DFT results

crystal & symmetry & system & measured & method & remark & result \\
\hline
SbInS₃ & P2₁/m & - & - & PBEsol & - & transverse elastic wave velocity in the polycrystal 1.742 km/s; θD^el 199.7 K \\
BaGa3Si & I4mm & - & - & MS0 & - & calculated band gap 0.00 eV \\
stannite Cu₂HgGeS₄ & I-42m & +3.38% shear strain between [001] and [110] & - & optPBE-vdW & without LO-TO splitting & highest phonon wavenumber at q = 0 (without LO–TO splitting) 343 1/cm \\
CaZnO₂ & P4/mmm & - & - & PET-OMAD-S (machine-learned potential) & - & average volume per atom 11.7 Å³/atom \\
CsCl-type cobalt monosilicide & Pm-3m & - & - & PBEsol & - & electronic DOS in a window of about ±0.2 eV centered on the Fermi energy 0.895 states/eV per atom; average vF 2.574 10⁵ m/s; spin polarization around the Fermi energy -54.61 %; max. atomic spin moment ms 0.509 μB \\
SrPdAl₃ & I4mm & - & - & HISS & - & lowest zone-center optical phonon frequency (negative if imaginary) 107.5 1/cm \\
Au₂Ag₅ & C2/m & - & - & EAM (force field) & - & lowest zone-center optical phonon frequency (negative if imaginary) 71.09 1/cm \\
Ti₂CSi MAX phase & - & +1.5% biaxial strain in the (0001) plane, other dimensions held & - & HSE06 & - & calculated band gap 0.00 eV \\
ScSn & Cmcm & - & - & LDA & - & lowest zone-center optical phonon frequency (negative if imaginary) 72.46 1/cm \\
MgLaPd₂Ga & I-4m2 & - & - & HSE06 & without LO-TO splitting & highest phonon wavenumber at q = 0 (without LO–TO splitting) 263 1/cm \\
Sc₆GaN₇ & R-3 & - & - & LDA & doubtful: it includes the strain energy of another functional's geometry & formation energy per atom -2.25 eV atom⁻¹ \\
cubic BaOsO₃ & - & at 16 GPa & - & PBEsol & - & electronic DOS in a window of about ±0.2 eV centered on the Fermi energy 0.757 states/eV per atom \\
MoNiGa & P-62m & - & - & PBEsol & - & average volume per atom 13.2 Å³/atom \\
chromium diboride & P6₃/mmc & - & CrB2 (P6/mmm): volume = 7.82 Å³/atom (diffraction) & r2SCAN-L & - & average volume per atom 7.8 Å³/atom \\
Ru2CoAl4 & R-3m & -2% uniaxial strain along [11-20] & - & PBEsol & - & calculated band gap 0.00 eV \\
La2Ir2Cu & Immm & - & - & r²SCAN & - & resistivity ρ at 300 K 44.4 μΩ·cm \\
AgSn₄ & Ccce & - & - & LDA & - & electronic DOS in a window of about ±0.4 eV centered on the Fermi energy 0.439 states/eV per atom; max. Γ phonon freq. (computed cell) 157.5 1/cm \\
Cd3Pt4Cu & I4/mmm & - & - & PBEsol & - & formation energy per atom -0.26 eV atom⁻¹ \\
ruarsite (RuAsS) & P2₁/c & - & optical gap = 1.2 eV (arsenopyrite type, 298 K, approximate, diffuse reflectance) & HSE06 & - & calculated band gap 1.65 eV \\
M-fergusonite lutetium orthoniobate & - & +2% biaxial strain in the (001) plane & - & PBEsol & - & E_strain 5.791 meV atom⁻¹; average in-plane normal stress (+ tensile, − compressive) 3.644 GPa \\
Ga₂AlP₂As & P3m1 & +2.4% biaxial strain in the (0001) plane & - & r²SCAN & - & lattice parameter a 4.002 Å; c 9.476 Å; crystallographic density Dx 3.832 g/cm3; avg. NN distance rNN 2.389 Å; shortest bond length from Al to its first coordination sphere 2.366 Å; maximum first-shell bond length around aluminum 2.450 Å \\
MgLaAuGe2 & I-4m2 & - & - & PET-MAD-S 1.6 (machine-learned potential) & - & average volume per atom 21.2 Å³/atom \\
TlCdFBr2 & P21/m & - & - & r2SCAN+rVV10 & - & calculated band gap 3.65 eV \\
Y₂LuAlO₆ & R-3 & - & - & r²SCAN & - & calculated band gap 4.75 eV \\
TiNbRu₂ & C2/m & - & - & r²SCAN & - & electronic DOS in a window of about ±0.4 eV centered on the Fermi energy 1.080 states/eV per atom \\
Sc₂AsS & P6₃/mmc & - & - & SCAN & doubtful: it includes the strain energy of another functional's geometry & formation energy per atom -1.83 eV atom⁻¹ \\
LaPdZnSi2 & I-4m2 & on the lattice of LaPdZnGe2 & - & r²SCAN & - & calculated band gap 0.00 eV \\
Rh₂ZnGe & Fm-3m & - & - & r²SCAN & - & resistivity ρ at 300 K 14.6 μΩ·cm \\
HfTeH₂ & R3m & - & - & vdW-DF-cx & - & Hill shear modulus 61.23 GPa; E_VRH 152.0 GPa; C11 210.8 GPa; C12 54.81 GPa; C13 33.93 GPa \\
BaSrPt₂As₂ & P-3m1 & - & - & PBEsol & - & resistivity ρ at 300 K 66.5 μΩ·cm \\
CaRuCdH6 & Cm & on the lattice of BaRuCdH6 & - & HSE06 & - & calculated band gap 2.62 eV \\
Pb₄SSe₂Te & P4mm & - & - & rMS-RPBEl & - & calculated band gap 0.43 eV \\